Simulation summary

L10 NiFe, ε_biax = -1.5% in the (001) plane | GGA-PBE | net magnetization 1.53 Bohr magnetons per atom; vs measured: unstrained NiFe (alloy, Fm-3m): saturation moment per atom 1.64 μB (magnetic induction)
hexagonal WTaSi2 (P-6m2) | r²SCAN | E_f -0.14 eV/atom
rhombohedral PbSiSb2 (R3m), at 4 GPa | LDA | calculated VBM–CBM gap 0.00 eV
CsAlSiO4 (P63) | HSE06@PBE | calculated VBM–CBM gap 6.37 eV
rhombohedral Y3Mn2Bi3O14 (R-3m) | r²SCAN | highest spin magnetic moment among all atomic sites 4.580 μ_B
NbSiC2 (R3m) | PET-OMAD-S (machine-learned potential) (remark: without LO-TO splitting) | highest phonon wavenumber at q = 0 (without LO–TO splitting) 720 cm-1
hexagonal ZrCo3B2 (P6/mmm), +2% uniaxial strain parallel to [11-20] | PET-OMAD-S (machine-learned potential) | lowest ω_opt(Γ) (< 0 if imaginary) 144.8 cm-1
Mn2AuGa (P4/mmm) | r²SCAN | net magnetization 0.00 Bohr magnetons per atom